Simulation summary

hexagonal Bi5CsTi3 [P6/mmm, hexagonal]
functional: vdW-DF2
bulk modulus: 23 GPa

hexagonal CrH [P63/mmc]
functional: rev-vdW-DF2
bulk modulus: 256 GPa
observed: bulk modulus 248 GPa (298 K, DAC XRD compression)

orthorhombic BaO4S [Pnma, orthorhombic]
functional: rev-vdW-DF2
bulk modulus: 58 GPa
observed: bulk modulus 53 GPa (barite)

rutile O2Ti [P4_2/mnm, tetragonal]
functional: RPBE, Reuss's bound, as under hydrostatic pressure
bulk modulus: 183 GPa
observed: bulk modulus 222 GPa (rutile, K' fixed at 4, high-pressure X-ray diffraction)

fcc Rh
functional: PBE0
bulk modulus: 295 GPa
observed: bulk modulus 251 GPa (powder, 295 K, X-ray diffraction in a diamond anvil cell)

CInZr2 MAX phase, using the r²SCAN-relaxed structure
functional: RPA
bulk modulus: 131 GPa
observed: bulk modulus 127 GPa (MAX phase)

zinc blende AlP
functional: revPBE
bulk modulus: 80 GPa
observed: bulk modulus 95 GPa

zinc blende GaSb [F-43m, cubic]
functional: DFT-PBEsol
bulk modulus: 52 GPa
observed: bulk modulus 56.9 GPa (zincblende, elastic constants)

sphalerite-type CdTe
functional: rev-vdW-DF2
bulk modulus: 38 GPa
observed: bulk modulus 42 GPa (cubic ZnS type, mean cation polyhedral modulus, equals crystal's by symmetry)

1T-Se2Ti [P-3m1, trigonal]
functional: DFT-PBEsol
bulk modulus: 36 GPa

orthorhombic CaZrO3 [Pnma]
functional: PBE+D3
bulk modulus: 156 GPa
observed: bulk modulus 154 GPa (GdFeO3-type perovskite, isothermal, from high-pressure compression)

orthorhombic Ni2Si
functional: LAK, Reuss's bound, as under hydrostatic pressure
bulk modulus: 176 GPa
observed: bulk modulus 147 GPa (Pbnm, third-order Birch-Murnaghan fit to 75 GPa, X-ray diffraction)

orthorhombic Ca2CuO3 [Immm, orthorhombic]
functional: PBEsol, Reuss's bound at 300 K, on the crystal relaxed again in that
bulk modulus: 110 GPa

AlCaF6Li (LiCAF)
functional: DFT-HSE06
bulk modulus: 70 GPa

dimorphite (As4S3) [Pnma]
functional: r²SCANh
bulk modulus: 6 GPa
observed: bulk modulus 17 GPa (β, 298 K, isothermal)

PbCrO4 [P21/c]
functional: HSE06+D3
remark: D3 may have made this false
bulk modulus: 48 GPa
observed: bulk modulus 57 GPa (powder, 295 K, X-ray diffraction in a diamond cell)